Computed values

With GGA-PBEsol, we obtain for Nb3AsP2 [Cm] (+1% biaxial strain in the (010) plane) a volume of 16 Å³ per atom. Calculations on beta-NbPO$_{5}$ [Pnma, No. 62] with GGA-PBEsol yield a volume of 15 Å³ per atom. In the lab, it shows a volume of 14.25 Å³/atom (diffraction).